First-principles data

According to MACE-MPA-0 (machine-learned potential), BrCuIK (R3m) (under 1.5 GPa) has an average volume per atom of 29 Å³ per atom.
At the MACE-MPA-0 (machine-learned potential) level, Li2SbOF5 (P31) (-0.8% biaxial strain in the (0001) plane) shows an average volume per atom of 12 Å³ per atom.
At the PW91 level, platinum (Pt) (Fm-3m) shows an average volume per atom of 16 Å³ per atom. When Pt (Fm-3m) is measured, the volume is 15.08 Å³/atom (diffraction).
At the PBEsol level, beta-silicon nitride (P63/m) (uniaxial strain ∥ [1-100]: -1.2%) shows an average volume per atom of 10 Å³ per atom. In experiments on unstrained Si3N4 (P63/m), the volume is 10.39 Å³/atom (150 K, diffraction).
At the PBEsol level, BiZn (Pbca) (biaxial ε∥ = +0.8%, (001) plane) shows an average volume per atom of 26 Å³ per atom. In experiments on unstrained BiZn (P63mc), the volume is 33.44 Å³/atom (diffraction).
At the PET-OMAD-S (machine-learned potential) level, PZT 50/50 (Pb2ZrTiO6) (I4mm) (biaxial ε∥ = -2%, (100) plane) shows an average volume per atom of 13 Å³ per atom.
At the r2SCAN level, Mo2N3Ti (P-6m2) shows an average volume per atom of 10 Å³ per atom.
According to r2SCAN, TaNbO4 (Pmmm) (at 9 GPa) has an average volume per atom of 11 Å³ per atom.
At the MACE-MPA-0 (machine-learned potential) level, tantala (Ta2O5) (I4/mmm) (under 5 GPa) shows an average volume per atom of 18 Å³ per atom. Measurements on Ta2O5 (Pmmm) at ambient pressure find a volume of 12.73 Å³/atom (diffraction).
At the PBE level, RuCo3Si4 (R3) (+1.5% biaxial strain in the (0001) plane) shows an average volume per atom of 12 Å³ per atom.
According to PET-OMAD-S (machine-learned potential), N3TiVZr (P3m1) has an average volume per atom of 10 Å³ per atom.
According to PBEsol, Mg3SSe2 (Cmc21) (biaxial ε∥ = +0.5%, (010) plane) has an average volume per atom of 25 Å³ per atom.
According to MS2, AlAs3In3P (P3m1) has an average volume per atom of 26 Å³ per atom.
At the PET-OMat-S (machine-learned potential) level, KTcO4 (I41/a) (at 3 GPa) shows an average volume per atom of 16 Å³ per atom. Experimentally, KTcO4 (I41/a) at ambient pressure has a volume of 16.99 Å³/atom (diffraction).
At the PBE level, Al3As2Sb (I-4m2) shows an average volume per atom of 26 Å³ per atom.
According to rev-vdW-DF2, rhombohedral germanium monoselenide has an average volume per atom of 23 Å³ per atom. As measured, GeSe (Pnma) has a volume of 22.91 Å³/atom (diffraction).
According to PET-OMAD-S+D3(BJ) (machine-learned potential), Sb2SeTe2 (C2/m) has an average volume per atom of 28 Å³ per atom. In experiments on Sb2SeTe2 (R-3m), the volume is 30.32 Å³/atom (302 K, diffraction).
According to PBEsol, ordered Si0.5Ge0.5 (P3m1) (biaxial ε∥ = +2%, (10-10) plane) has an average volume per atom of 22 Å³ per atom.
At the PBE+D3(BJ) level, NbReS2Se2 (P3m1) shows an average volume per atom of 19 Å³ per atom.
According to LDA, GST124 (GeSb2Te4) (I-4m2) has an average volume per atom of 31 Å³ per atom.
According to r2SCAN, Hf3Al3C5 (P63/mmc) has an average volume per atom of 12 Å³ per atom.
According to CHGNet 0.3.0 (machine-learned potential), MoOS3W (P1) has an average volume per atom of 17 Å³ per atom.
At the PBE level, Li2OsFeN6 (R-3) (at 8 GPa) shows an average volume per atom of 9 Å³ per atom.
According to PBE, ordered Cd0.5Zn0.5S (P3m1) has an average volume per atom of 23 Å³ per atom.
At the MACE-MPA-0 (machine-learned potential) level, MgAgAs-type ErNiSb shows an average volume per atom of 21 Å³ per atom. In experiments on it, the volume is 20.55 Å³/atom (diffraction).
At the PBEsol level, Nb6W (Fmmm) (uniaxial strain ∥ [100]: -2.4%) shows an average volume per atom of 17 Å³ per atom.
At the PET-OMat-S (machine-learned potential) level, Ge5S2Se2Te (R-3m) shows an average volume per atom of 22 Å³ per atom.
According to SevenNet-0+D3(BJ) (machine-learned potential), ordered Cd0.5Zn0.5O (P3m1) has an average volume per atom of 14 Å³ per atom.
At the PBE+D3(BJ) level, H2KN (P42/ncm) shows an average volume per atom of 12 Å³ per atom. In the lab, H2KN (P21/m) shows a volume of 13.86 Å³/atom (diffraction).
According to PBE+U, Li2Ni3O8Te (R-3m) has an average volume per atom of 11 Å³ per atom.
According to SevenNet-l3i5 (machine-learned potential), Co15Al4 (P4/mmm) (-2% biaxial strain in the (001) plane) has an average volume per atom of 12 Å³ per atom.
At the MACE-MPA-0 (machine-learned potential) level, Ba2CuO6Te (I4/mmm) (remark: doubtful: it relaxed to a cell whose proportions differ from the given one's by over 8%) shows an average volume per atom of 15 Å³ per atom. When Ba2CuO6Te (I4/m) is measured, the volume is 13.50 Å³/atom (diffraction).